Calculated properties

* CsCa2BiO5 [Immm]: DFT-LDA calculated minimum direct band gap 1.471 eV
* monoclinic C2MgN2Se2 [P21/c], at 3 GPa: HSE12s calculated minimum direct band gap 3.864 eV
* trigonal MgBeCd4Se6 [P3m1]: r²SCAN calculated minimum direct band gap 1.367 eV
* monoclinic Sr2Zr3O8 [C2/m], at 8 GPa: r2SCAN+D3(BJ)-ATM calculated minimum direct band gap 4.670 eV
* monoclinic La4PdO7 [C2/m]: HSE calculated minimum direct band gap 2.614 eV
* rhombohedral MgPb2Sn2Te5 [R3m]: r²SCAN calculated minimum direct band gap 0.706 eV
* LiBa4Bi3O12 [Im-3m], on the lattice of LiBa4Ta3O12: HSE calculated minimum direct band gap 2.356 eV, median optical excitation energy 10.05 eV
* monoclinic C12H12S4 [P21/c], at 0.5 GPa: DFT-LDA calculated minimum direct band gap 1.299 eV
* titanite-type CaGe2O5 [C2/c]: HSE calculated minimum direct band gap 4.660 eV
* monoclinic TiMo2S3Se3 [Cm]: HSE06+D3(BJ) calculated minimum direct band gap 0.816 eV
* monoclinic ScNaV2O7 [C2]: r2SCAN-L calculated minimum direct band gap 3.206 eV
* monoclinic N [C2/m], at 0.5 GPa: DD-RSH-CAM calculated minimum direct band gap 15.10 eV; vs observed: N2 (Pa-3): optical gap = 8.5 eV (film, 6 K, VUV absorption)
* monoclinic Ba4Au2AsP [P2/m]: HSE calculated minimum direct band gap 0.858 eV
* monoclinic C5FeS5 [C2/c], at 4 GPa: HSE calculated minimum direct band gap 2.373 eV, directionally averaged hole effective mass (harmonic mean) 1.278 m_0
* tetragonal LiGaCl4 [I-4], at 2 GPa: GLLB-SC calculated minimum direct band gap 7.611 eV
* orthorhombic Ga2AlPAs2 [Imm2], -3% biaxial strain in the (010) plane: GW (G₀W₀@PBEsol) calculated minimum direct band gap 1.693 eV
* Sr3GeO [Pnma], -0.75% biaxial strain in the (001) plane: HSE calculated minimum direct band gap 0.838 eV
* tetragonal Ga2Te3 [I41md]: DFT-LDA calculated minimum direct band gap 0.981 eV
* orthorhombic Rb2CdGe [Cmcm]: PBE0 calculated minimum direct band gap 1.366 eV
* monoclinic Pb6SSeTe4 [Cm], -2% biaxial strain in the (100) plane: SCAN+rVV10 calculated minimum direct band gap 0.661 eV
* monoclinic CuAgAsO3 [Pc]: HSE calculated minimum direct band gap 2.612 eV
* Ba2ZnF6 [I4/mmm], -2% biaxial strain in the (110) plane: HSE calculated minimum direct band gap 8.008 eV, strain-induced change in total energy 3.722 meV atom⁻¹, mean biaxial stress (tension positive) -1.731 GPa
* monoclinic C3H9ClSi [P21/m], at 4 GPa: TM calculated minimum direct band gap 6.341 eV
* Mg3Hg2Se5 [I-4m2]: DD-r2SCANH calculated minimum direct band gap 1.601 eV
* tetragonal AgAlTiSe4 [I-4]: SCAN+rVV10 calculated minimum direct band gap 1.599 eV
* rhombohedral Ba2TlNbO6 [R-3], +1.6% uniaxial strain along [0001]: HSE calculated minimum direct band gap 3.907 eV, strain-induced change in total energy 1.944 meV atom⁻¹, σ_uniaxial (tensile > 0) 2.606 GPa
* monoclinic Al2SSe2 [Cc], +1% uniaxial strain along [001], other dimensions held: HSE calculated minimum direct band gap 3.680 eV, directionally averaged hole effective mass (harmonic mean) 1.626 m_0, strain-induced change in total energy 0.580 meV atom⁻¹, σ_uniaxial (tensile > 0) 0.814 GPa
* tetragonal HgCr2O4 [I41/amd], -1% biaxial strain in the (100) plane: GW (G₀W₀@r2SCAN) calculated minimum direct band gap 2.149 eV
* monoclinic BaSrNH [Cm], +2% biaxial strain in the (010) plane, other dimensions held: r²SCAN calculated minimum direct band gap 2.190 eV
* tetragonal Li2MgSnS4 [I-4]: rSCAN calculated minimum direct band gap 3.034 eV
* Ba2SrSn3O9 [Cmmm]: SCAN calculated minimum direct band gap 1.894 eV
* monoclinic Cs4Rb4ZnHgBi4 [C2/m], at 0.5 GPa: r2SCAN+D3(BJ) calculated minimum direct band gap 0.804 eV